(111)-oriented Ge surface, 16.4 Å slab, dangling bonds saturated with H; GGA-PBEsol; surface formation energy with respect to the bulk and H2 molecules: 0.314 J/m^2
(11-20)-oriented CuZnO2 surface (P3m1), 6.4-Å-thick slab; GGA-PBEsol; surface energy per unit area: 0.89 J/m^2
ordered Mg0.5Zn0.5O (R-3m); PBE0@PBE; calculated Eg^dir: 5.580 eV; vs measured: Mg0.5Zn0.5O (alloy, P63mc): band gap = 4.5 eV (film)
MoW3S8, sheet; LDA; conduction band minimum below the vacuum level: 4.10 eV
(010)-oriented ZrGa2-type TiAl2 surface, 6.0-Å-thick slab; RPBE; calculated bandgap: 0.00 eV
(100)-oriented SnSb surface (P4/mmm), 15.5-Å-thick slab; GGA-PBE; mean distance to the closest neighbouring atom: 3.013 Å; geometric slab thickness excluding atomic radii: 12.27 Å; smallest interatomic separation: 2.968 Å
ordered Ba0.5Sr0.5Hf0.5Ti0.5O3 (F-43m); GGA-PBEsol (remark: doubtful: it includes the strain energy of another functional's geometry); E_form: -3.29 eV/atom
PtSeTe (P3m1), (11-20) surface, 5.9 Å film; GGA-PBEsol; surface energy per unit area: 0.86 J/m^2
(001)-oriented TiSiO4 surface (P2_1), 4.8-Å-thick slab; GGA-PBEsol; valence band maximum below the vacuum level: 6.28 eV
TaWS2Se2 (P3m1), P substituting for S (PS) (next to 3 W), sublattice concentration 1/8; PBE+D3(BJ); energy of substitution: 1.69 eV
BaCd2Sb2 (P-3m1), neutral interstitial H (H_i), pure-element reservoirs, 30-atom supercell; SevenNet-l3i5 (machine-learned potential); E_form: 0.19 eV
Li2PtGa (F-43m); GGA-PBEsol; E_form: -0.63 eV/atom
In3P2As (P3m1), Cd substituting for In (next to 3 As and 1 P), 1 in 12; GGA-PBE (remark: doubtful); total magnetic moment per cell: 0.216 μB; maximum local spin moment: 0.020 μB
ordered Cs0.25Rb0.75O (C2); revPBE (remark: doubtful: it includes the strain energy of another functional's geometry); E_form: -0.84 eV/atom
(111)-oriented L12 Fe3Ga surface, 4.2-Å-thick slab; GGA-PBEsol; WF: 4.90 eV
PbSc2SnO6 (R3); LDA; me*: 0.75 m0
(100)-oriented MnFeCo surface (I4mm), 7.0-Å-thick slab; r²SCAN; WF: 3.79 eV
ZrCl4 (P2/c); LDA; mean atomic volume: 24.8 Å^3/atom; vs measured: volume = 27.82 Å³/atom (diffraction)
SnCuO2, 2D form; BLYP (remark: doubtful); electronic density of states near the Fermi level (within about 0.4 eV): 0.344 states/eV per atom
Co2ZrSi2 (I4/mmm), Fe substituting for Co, 10% Fe; GGA-PBEsol; cell parameter a: 3.716 Å; c: 9.545 Å; average distance from the impurity site to the 4 nearest atoms: 2.214 Å; volume change per atom: 0.219 %
(110)-oriented Ta2MoCo surface (Fm-3m), 6.6-Å-thick slab; GGA-PBEsol; surface energy per unit area: 2.78 J/m^2
(110)-oriented bcc Cr surface, 4.0-Å-thick slab; GGA-PBE (remark: doubtful); calculated bandgap: 0.00 eV; vs measured: bulk Cr (Im-3m): band gap = 0 eV (a metal, no gap)
TaS2 (R-3m); LDA; electronic density of states near the Fermi level (within about 0.2 eV): 0.486 states/eV per atom; avg. Fermi velocity vF: 5.327 10⁵ m/s
(11-20)-oriented Hg2PBr surface (R3m), 4.3-Å-thick slab; GGA-PBE; calculated bandgap: 2.03 eV